| Compound | Space group | System | Functional | Remark | Result | experiment |
|---|---|---|---|---|---|---|
| Ag3PSe4 | Pmn21 | - | r2SCAN | - | net spin moment 0.00 Bohr magnetons per atom | - |
| Ag2HgSnTe4 | I-4 | - | r2SCAN+rVV10 | - | ΔHf -0.14 eV/atom | - |
| orthorhombic yttrium nickelate perovskite | - | - | r2SCAN | - | maximum local magnetic moment 0.94 μ_B; net magnetization 0.22 T; absolute value of the spin polarization at EF 100 %; lowest energy among non-FM spin configurations, referenced to FM 43 meV per magnetic atom | YNiO3 (monoclinic distorted perovskite, insulating state, P21/c): ordered moment = 0.7 μB (powder, for Ni) |
| VSe2I2 | C2/m | (001) surface | r2SCAN+D4 | - | surface energy γ 0.09 J m⁻² | - |
| Zr4Rh2N | Fd-3m | (1 1 1) surface | r2SCAN | on the Zr3N side of (111), with the saddle 0.93 eV below the gas | Ea(H2O(g) dissociative adsorption, r2SCAN) 0.00 eV | - |
| Ag2CuPTe4 | I-4 | (1 1 4) surface | r2SCAN+rVV10 | - | surface energy γ 0.41 J m⁻² | - |
| 2H-cadmium diiodide | - | - | r2SCAN+rVV10 | - | vertical energy gap from the conduction band edge to the next band up 2.76 eV; minimum splitting between the top two valence bands near the VBM 0.00 eV; mh* along the lightest direction 0.69 m₀; highest hole effective mass in any crystal direction 2.56 m₀; splitting between the spin-up and spin-down valence band maxima 0.00 eV; vertical energy spacing from the valence band edge to the next band below 0.26 eV | - |
| α-Y2TiO5 | - | Ar interstitial (Ar_{i}) | r2SCAN, against HSE06's band edges | - | acceptor level above the VBM 4.46 eV | - |
| TiMnBe4 | F-43m | - | r2SCAN | - | net spin moment 0.17 Bohr magnetons per atom | - |
| SmMn6Sn6 | P6/mmm | - | r2SCAN | - | calculated density 7.63 g/cm³; E_compound − E_competing phases 7 meV atom⁻¹; density of states at the Fermi level 0.55 per eV per atom | - |
| Lu4AlN3 | P63/mmc | (10-12) surface | r2SCAN+rVV10 | - | surface energy γ 1.87 J m⁻² | - |
| Ho2Al3 | Fdd2 | (0 0 1) surface | r2SCAN | - | surface energy γ 1.46 J m⁻² | - |